Simulation summary

Q: What does WC give for PtNiGe2 (space group Pmc2_1, orthorhombic) (under biaxial strain of -1.6% in the (001) plane)?
A: The density of states N(E) averaged over approximately E_F ± 0.2 eV is 0.289 states/eV per atom.

Task: estimate the PBE+D3 result for AlN (space group P-6m2, hexagonal).
Answer: V/N 8.9 Å³/atom
Measurements on AlN (P63mc) find a volume of 10.43 Å³/atom (diffraction).

Task: estimate the r2SCAN result for 3C-SiC (space group F-43m, cubic) (+2% axial strain in the [001] direction) (remark: without LO-TO splitting).
Answer: top zone-centre optical mode 791 cm-1
As measured, unstrained SiC (3C (zinc blende), F-43m) has a highest zone-centre phonon of 797.5 cm⁻¹ (292 K, FTIR reflectance).

Q: What does PBE give for Ta3CrFe3Ni9 (space group P-6m2, hexagonal)?
A: The V/N is 12.1 Å³/atom.

Task: estimate the PBE result for chalcopyrite CuInSe2 (space group I-42d) (+1% biaxial strain in the (110) plane, other dimensions held).
Answer: mean nearest-neighbour distance 2.516 angstrom, shortest bond length from In to its first coordination sphere 2.670 angstrom and distance from In to its farthest first-shell neighbor 2.676 angstrom

Task: estimate the r2SCAN result for InB2Sb3 (space group Fmm2, orthorhombic) (remark: doubtful: it includes the strain energy of another functional's geometry).
Answer: formation enthalpy 0.69 eV per atom

Task: estimate the r2SCAN result for SrCaSn2O6 (space group Fm-3m, cubic) (at 5 gigapascals).
Answer: electron effective mass m* 0.25 m₀

Task: estimate the PBEsol result for wolframite NiWO4.
Answer: electron effective mass m* 0.88 m₀

Task: estimate the PET-MAD-S 1.6 (machine-learned potential) result for ordered Sc0.5In0.5N (space group R-3m, rhombohedral) (+1.5% axial strain in the [0001] direction).
Answer: V/N 12.0 Å³/atom

Task: estimate the PBE result for Cu2ZrWO6 (space group R-3, rhombohedral).
Answer: V/N 11.5 Å³/atom

Task: estimate the LDA result for CoNiSi2 (space group Pmn2_1, orthorhombic) (under biaxial strain of -2% in the (100) plane).
Answer: density of states N(E) averaged over approximately E_F ± 0.2 eV 0.326 states/eV per atom

Task: estimate the PBE result for a sheet of SnGeBi4Se8 (+1% biaxial strain in its plane) (remark: doubtful).
Answer: vacuum work function 5.71 eV

Q: What does PBEsol give for a freestanding sheet of GeBiSbTe4 (remark: doubtful)?
A: The electron affinity (EA) is 4.40 eV.

Q: What does PBEsol give for Na2AuNbO4 (space group P-6m2, hexagonal) (remark: doubtful: it includes the strain energy of another functional's geometry)?
A: The formation enthalpy is -1.46 eV per atom.

Q: What does PBE give for ordered Sn0.25Ge0.75O2 (space group C2/m, monoclinic) (under biaxial strain of -1% in the (001) plane)?
A: The distance from O to its farthest first-shell neighbor is 2.082 angstrom and the (001) out-of-plane strain is 1.158 %.

Task: estimate the r2SCAN+rVV10 result for GePbC (space group P3m1, trigonal).
Answer: theoretical bandgap energy 0.00 eV